{"compound": "wolframite-type ScNbO4", "system": "under uniaxial strain of +1% in the [001] direction", "method": "GGA-PBEsol", "calculated direct gap E_g,dir [eV]": 3.545, "measured": "unstrained ScNbO4 (monoclinic wolframite-type, P2/c): band gap 4.8 eV (powder, UV-vis diffuse reflectance)"}
{"compound": "ScAgF4", "space_group": "P4/mmm", "method": "HSE", "calculated direct gap E_g,dir [eV]": 4.825}
{"compound": "pyrite-type MgF2", "system": "at p = 8 GPa", "method": "DD-r²SCANH", "calculated direct gap E_g,dir [eV]": 13.79, "measured": "MgF2 (P42/mnm) at ambient pressure: band gap 12.4 eV (reflectance)"}
{"compound": "YAgPb2S4", "space_group": "P2/m", "system": "constrained to the YAgSn2S4 lattice", "method": "DFT-LDA", "calculated direct gap E_g,dir [eV]": 0.966}
{"compound": "Nb2MoO8", "space_group": "P1", "system": "biaxially strained by +1.6% in the (001) plane", "method": "HSE", "calculated direct gap E_g,dir [eV]": 3.954}
{"compound": "TlCuS", "space_group": "P4/nmm", "system": "on the lattice of TlCuSe", "method": "HSE", "calculated direct gap E_g,dir [eV]": 1.315}
{"compound": "CaGeF6", "space_group": "Fm-3m", "system": "constrained to the CaTiF6 lattice", "method": "PBE0-1/3", "calculated direct gap E_g,dir [eV]": 10.28}
{"compound": "NaInS2", "space_group": "P-3m1", "method": "DFT-LDA", "calculated direct gap E_g,dir [eV]": 1.808}
{"compound": "ordered ScSi0.5Ge0.5Se3", "space_group": "R3", "system": "biaxially strained by -1.5% in the (0001) plane", "method": "HSE06+D3(BJ)", "calculated direct gap E_g,dir [eV]": 1.970, "strain energy [meV atom⁻¹]": 4.316, "⟨σ_∥⟩ (tension positive) [GPa]": -2.034}
{"compound": "MgLu2HfO6", "space_group": "R-3", "method": "r²SCAN-L", "calculated direct gap E_g,dir [eV]": 4.643}
{"compound": "CdMg2S2Se", "space_group": "R3m", "method": "HISS", "calculated direct gap E_g,dir [eV]": 3.026}
{"compound": "CsInMo2O8", "space_group": "P-3m1", "system": "constrained to the RbInMo2O8 lattice", "method": "HSE", "calculated direct gap E_g,dir [eV]": 5.934}